Simulation summary

We ran r²SCAN on Ir₂SbAsSe₂ (P2₁) and found that its volume is 19.0 Å³ per atom.
When Ru₅Ge (P2/m) (uniaxially strained by +2% along [010], zero transverse strain) is calculated with HISS, the calculated band gap is 0.00 eV.
We ran r²SCAN on L11 PtCu (R-3m) and found that its formation energy is -0.18 eV per atom.
When In₂Ga₂N₃Sb (R3m) is calculated with HSE12, the density of states within about 0.2 eV of the Fermi level is 0.176 states/eV per atom.
We ran HSE on TaPt (P4/nmm) and found that its density of states within about 0.2 eV of the Fermi level is 0.325 states/eV per atom and its mean Fermi velocity is 6.865 10⁵ m/s.
Experiment gives unstrained Si (Ia-3) a band gap of 0.03 eV (far-infrared transmission). We ran LAK on Si (Ia-3) (-0.5% biaxial strain in the (111) plane) and found that its calculated band gap is 0.00 eV.
We ran PBEsol+DMFT on Au₃Al₂RhS₆ (C2/m) and found that its largest lasting moment of a d shell in the paramagnet is 0.016 μB and its largest instantaneous moment of a d shell is 1.156 μB.
When W₂IrPt (Pmm2) is calculated with r²SCAN+SOC, the formation energy is -0.27 eV per atom.
When Cd₆Te₅Se (Cm) ((010) plane strained biaxially by +2.25%, remaining dimensions unchanged) is calculated with HSE, the calculated smallest direct gap is 1.166 eV, the energy relative to the unstrained cell is 9.572 meV/atom and the mean in-plane stress, positive in tension is 1.901 GPa.
When B₃N₂P (I-4m2) is calculated with vdW-DF3-opt1, the shear modulus (Hill average) is 250.7 GPa, the Young's modulus (Hill average) is 572.6 GPa, the elastic constant C11 is 600.8 GPa, the elastic constant C12 is 48.98 GPa and the elastic constant C13 is 136.0 GPa.
When SnC₇ (P-43m) is calculated with AM05+SOC, the formation energy is 1.33 eV per atom.
We ran PBEsol+D3 on Sn₃PbSi₂ (Imm2) (+1.2% isotropic strain within the (100) plane) and found that its density of states within about 0.2 eV of the Fermi level is 0.108 states/eV per atom.
When Sc4HfCu (P4/mmm) (on the lattice of Sc4HfAg) is calculated with GGA-PBEsol, the resistivity times mean free path, ρλ (along c) is 19.68 10⁻¹⁶ Ω m².
We ran MS1 on PbCd₂Se₂S (Cm) (remark: doubtful: the cell and its end members may not have kept one structure) and found that its energy of mixing from PbCd2S3 and PbCd2Se3 in the Imm2 structure is 0.547 meV/atom.
When KLuSe₂ (P-3m1) (+1% isotropic strain within the (10-10) plane) is calculated with PET-MAD-S 1.6 (machine-learned potential), the volume is 28.6 Å³ per atom.
We ran r²SCAN on Ni₅Ag (P4/mmm) and found that its volume is 11.7 Å³ per atom.